RbGdO2 (R-3m): theory against experiment

### Lattice constant a
| source | value | notes |
|---|---|---|
| PBEsol | 3.518 Å | calculated |
| experiment | 3.548 Å | diffraction |

### Lattice constant c
| source | value | notes |
|---|---|---|
| PBEsol | 19.36 Å | calculated |
| experiment | 19.58 Å | diffraction |

### Volume
| source | value | notes |
|---|---|---|
| HSE12s | 20.24 Å³/atom | calculated |
| PBE | 18.12 Å³/atom | calculated |
| r2SCAN+rVV10 | 17.46 Å³/atom | calculated |
| CHGNet 0.3.0 (machine-learned potential) | 18.09 Å³/atom | calculated |
| SevenNet-0 (machine-learned potential) | 20.45 Å³/atom | calculated |
| PBEsol | 17.29 Å³/atom | calculated |
| r2SCAN | 17.71 Å³/atom | calculated |
| HSE06 | 17.78 Å³/atom | calculated |
| experiment | 17.79 Å³/atom | diffraction |